Computed values

We ran PBEsol on LaH2F (P6/mmm) (+1% uniaxial strain along [11-20]) and found that its atomic volume is 17.2 Å3/atom. We ran r2SCAN+rVV10 on orthorhombic Mo2 S3 Se1 (Pmn2_1) and found that its computed lowest direct band-gap energy E_dir is 1.315 eV. We ran SevenNet-l3i5 (machine-learned potential) on tetragonal Cu2 La1 Sb4 Y1 (P4mm) and found that its lowest q = 0 optical phonon frequency ν_opt (minus sign if imaginary) is 36.70 cm-1. We ran MACE-MPA-0 (machine-learned potential) on rocksalt zirconium nitride (Fm-3m) (uniaxial [001] strain of +1.5%, laterally clamped) and found that its energy relative to the unstrained structure is 3.864 meV atom⁻¹ and its uniaxial stress (+ tensile, − compressive) is 6.511 GPa. When trigonal Hf2 S2 Se1 Te1 (P3m1) is calculated with PBE+D3(BJ), the density of states within about 0.4 eV of the Fermi energy is 0.163 states/eV per atom. When tetragonal zinc oxide (ZnO) (P4_2/mnm) (biaxially strained by +1% in the (001) plane, cell otherwise fixed) is calculated with PBE (remark: doubtful), the static k value is 10.6. Experimentally, unstrained ZnO (P63mc) has a static permittivity of 8.8 (longitudinal-mode transducer). When MnFeCoNi5 (Pmm2) is calculated with PBEsol, the density of states within about 0.2 eV of the Fermi energy is 0.822 states/eV per atom, the spin polarization P close to the Fermi level is -15.63 % and the maximum spin magnetic moment on a single atom is 3.084 Bohr magnetons. We ran PBEsol on tetragonal P1 Pt2 Sn1 Y1 (P4/nmm) and found that its density of states within about 0.2 eV of the Fermi energy is 0.419 states/eV per atom. When tetragonal Ge1 Ir1 La1 (I4_1md) (fixed LaAlGe cell) is calculated with PBEsol, the B_0 is 99 GPa. When monoclinic Mo3 S3 Te5 W1 (Pm) is calculated with GW (G₀W₀@PBE), the computed E_g is 1.01 eV. We ran SCAN on orthorhombic Al1 B2 Mo2 (Cmmm) (fixed Mn2AlB2 cell) and found that its density of states within about 0.2 eV of the Fermi energy is 0.294 states/eV per atom. When SnC (Fm-3m) is calculated with rev-vdW-DF2, the atomic volume is 13.7 Å3/atom. We ran PBE on rhombohedral Cd2 Se1 Te1 (R-3m) and found that its density of states within about 0.2 eV of the Fermi energy is 0.282 states/eV per atom and its mean magnitude of the group velocity on the Fermi surface is 4.708 10⁵ m/s. We ran PBE on trigonal Co1 Mg2 (P-3m1) and found that its magnetic moment per atom is 0.41 μB per atom. We ran optB88-vdW on orthorhombic N1 V1 Zr3 (Cmcm) and found that its density of states within about 0.2 eV of the Fermi energy is 0.879 states/eV per atom, its spin polarization P close to the Fermi level is 3.67 % and its maximum spin magnetic moment on a single atom is 1.746 Bohr magnetons. We ran LAK on rhombohedral lithium osmate (LiOsO3) (R-3c) (ε_biax = +0.75% in the (0001) plane) and found that its atomic volume is 10.2 Å3/atom. When TaNbP2 (C2) (+0.5% biaxial strain in the (010) plane) is calculated with LDA, the energy relative to the unstrained structure is 1.008 meV atom⁻¹ and the half-trace of the in-plane stress tensor (compression negative) is 2.098 GPa. We ran r²SCAN on a sheet of W3S4Se2 and found that its CBM effective mass is 0.31 mₑ. We ran PBE on B2 cobalt aluminide and found that its B_0 is 179 GPa. Experiment gives it a bulk modulus of 162 GPa. We ran WC on face-centered cubic niobium and found that its Fermi-level density of states is 1.468 states/eV per atom and its mean magnitude of the group velocity on the Fermi surface is 5.236 10⁵ m/s. When tetragonal Mo4 N4 Ta3 W1 (P4mm) (biaxially strained by +1.5% in the (001) plane, cell otherwise fixed) is calculated with r²SCAN, the density of states within about 0.4 eV of the Fermi energy is 0.311 states/eV per atom. When Pb2HfTiO6 (Fm-3m) (+1.5% biaxial strain in the (001) plane) is calculated with PBEsol, the mass density is 9.290 g/cm^3, the ⟨d_NN⟩ is 2.147 Å, the shortest Pb nearest-neighbour distance is 2.845 Å, the maximum distance from Pb to its first-shell neighbors is 2.879 Å and the relative change in the (001) interplanar spacing is -0.956 %. We ran LDA on trigonal Pb1 S2 Se2 Ti1 (P3m1) (ε_biax = +1.5% in the (0001) plane) and found that its density of states within about 0.2 eV of the Fermi energy is 0.297 states/eV per atom. When monoclinic S3 Se5 Sn4 (Cm) is calculated with PBE, the atomic volume is 26.8 Å3/atom. When delta-niobium nitride is calculated with RPBE, the B_0 is 295 GPa. In the lab, NbN (Fm-3m) shows a bulk modulus of 348 GPa. When monoclinic Al4 Ni3 (C2/m) is calculated with MEAM (force field) (remark: doubtful: it relaxed to a cell whose proportions differ from the given one's by over 8%), the atomic volume is 14.0 Å3/atom. When tetragonal C3 Si1 (P-4m2) (ε_biax = -1% in the (001) plane) is calculated with PBEsol, the computed E_g is 0.97 eV. We ran PBE on zincblende cadmium sulfide (F-43m) and found that its atomic volume is 25.9 Å3/atom. Measurements on CdS (F-43m) find a volume of 24.81 Å³/atom (diffraction). When cubic Lu1 Mg1 Os1 Y1 (F-43m) is calculated with PET-OMat-S (machine-learned potential), the atomic volume is 21.5 Å3/atom. We ran HSE06@PBE on tetragonal Al2 La1 Lu1 O6 (I-42m) and found that its computed lowest direct band-gap energy E_dir is 5.635 eV. When tetragonal Ce1 Co2 La1 Si2 (P4mm) is calculated with PET-OMat-S (machine-learned potential), the lowest q = 0 optical phonon frequency ν_opt (minus sign if imaginary) is 103.9 cm-1. We ran rigid-ion Morse (force field) on tetragonal Ba2 O6 Sn1 Ti1 (P4/mmm) (ε_[001] = +1%, uniaxial) and found that its atomic volume is 13.5 Å3/atom.